{"formula": "hydrogen in rhodium with 2500 ppm added iridium under an applied +1.5 GPa at 150 °C", "xc": "PBE with harmonic transition-state theory and trapping", "remark": "positive pressure is hydrostatic tension", "decimal logarithm of the apparent diffusion coefficient in square metres per second": -11.94, "log10 of the permeability in mol m⁻¹ s⁻¹ Pa^(−1/2)": -14.63}
{"formula": "Ra3BiBO3", "sg": "#113", "case": "(101) facet", "xc": "r²SCAN+rVV10", "specific surface energy [J m⁻²]": 0.60}
{"formula": "Li2BeSiO4", "sg": "Pc", "xc": "r²SCAN", "V/N [Å3/atom]": 8.8, "experiment": "volume = 8.88 Å³/atom (diffraction)"}
{"formula": "YOs2", "sg": "Fd-3m", "xc": "GGA-PBE", "magnetization M [μ_B/atom]": 0.00}
{"formula": "Pb2SnF6", "sg": "#63", "xc": "r²SCAN+rVV10", "mass per unit volume [g/cc]": 6.79, "atomisation energy per atom [eV per atom]": 4.17}
{"formula": "n = 2 Ruddlesden–Popper Sr3Ti2O7", "xc": "HSE", "computed energy band gap [eV]": 3.44, "experiment": "band gap = 3.14 eV (powder, UV-visible diffuse reflectance)"}
{"formula": "ThCu2Ge2", "sg": "#139", "xc": "r²SCAN", "mass per unit volume [g/cc]": 9.55, "energy relative to competing phases [meV per atom]": -48, "atomisation energy per atom [eV per atom]": 4.81, "Fermi-level density of states [per eV per atom]": 0.31}
{"formula": "Hf4CS", "sg": "#160", "case": "(0001) facet, a different cut", "xc": "r²SCAN", "specific surface energy [J m⁻²]": 1.87}
{"formula": "silver containing trace gallium at 380 °C under an applied −0.8 GPa", "xc": "VASP (PBE)", "remark": "positive pressure is hydrostatic tension", "binding energy of a vacancy to the solute [eV]": 0.0777, "solute relaxation volume Ω_rel [Å^3]": -2.29, "solute tracer diffusion activation energy [eV]": 1.36, "log10 impurity diffusivity [cm^2/s]": -12.58}
{"formula": "TlLaO2", "sg": "#164", "xc": "r²SCAN", "V/N [Å3/atom]": 19.7}
{"formula": "WS2, doped with 10^17 cm⁻³ Ta, grown at 900 °C with anion share 0", "xc": "HSE06 defect energies in mass action", "remark": "an upper limit", "decimal logarithm of the compensation charge density in cm⁻³": 12}
{"formula": "MoC gate electrode on 2.9-nm-thick HfO2 and 0.4-nm-thick SiO2 with a capping plane containing 1 Al and a contact plane containing 2 Ir", "xc": "drift-diffusion with the PBEsol/HSE06 barrier", "threshold voltage (Vt) [V]": 0.204, "channel charge density [10¹²/cm²]": 8.13}
{"formula": "Mg(OH)2", "sg": "#166", "xc": "r²SCAN+rVV10", "formation energy per atom [eV per atom]": -1.89, "experiment": "Mg(OH)2 (trigonal, P-3m1): formation enthalpy = -924.7 kJ/mol (298 K)"}
{"formula": "α-ZrNCl", "xc": "HSE06+D3", "computed minimum direct energy gap [eV]": 2.94, "mass per unit volume [g/cc]": 4.11, "energy relative to competing phases [meV per atom]": 72, "experiment": "ZrNCl (R-3m): smallest direct gap = 3.4 eV (at an unstated temperature, by optical absorption)"}
{"formula": "ThTeF2", "sg": "#51", "xc": "r²SCAN+D4", "mass per unit volume [g/cc]": 7.12}
{"formula": "NbSiSb", "sg": "P4/nmm", "xc": "r²SCAN", "V/N [Å3/atom]": 18.3}
{"formula": "TiCu2Si2", "sg": "#71", "xc": "r²SCAN", "formation energy per atom [eV per atom]": -0.30}
{"formula": "AcPd2Si2", "sg": "#139", "case": "(112) facet", "xc": "RPBE", "RPBE adsorption energy of H [eV]": -0.38, "CO adsorption energy using the revised PBE functional of Hammer, Hansen and Nørskov [eV]": -0.65, "relative adsorption energy Ead(H) − Ead(CO) at the RPBE level [eV]": 0.27}
{"formula": "4H-SiC sample with 10^20.5 aluminum impurity atoms per cubic centimeter, grown at an anion share of 1 and a temperature of 2200 °C", "xc": "HSE06 defect energies in mass action", "remark": "in holes, at the solubility limit", "log₁₀ of the upper limit on doping in cm⁻³": 19.38}
{"formula": "Cu2CdI4", "sg": "#23", "xc": "r²SCAN", "high-frequency dielectric constant ε∞ (r2SCAN)": 4.75}
{"formula": "AcPdBi2", "sg": "#129", "xc": "r²SCAN", "formation energy per atom [eV per atom]": -0.78}
{"formula": "Ruddlesden-Popper Ba2SnO4", "xc": "r²SCAN+rVV10", "V/N [Å3/atom]": 16.2, "experiment": "volume = 16.17 Å³/atom (diffraction)"}
{"formula": "Pr2YPt2", "sg": "#12", "xc": "r²SCAN", "formation energy per atom [eV per atom]": -1.04}
{"formula": "AcTh3N5", "sg": "#156", "xc": "r²SCAN", "magnetization M [μ_B/atom]": 0.00}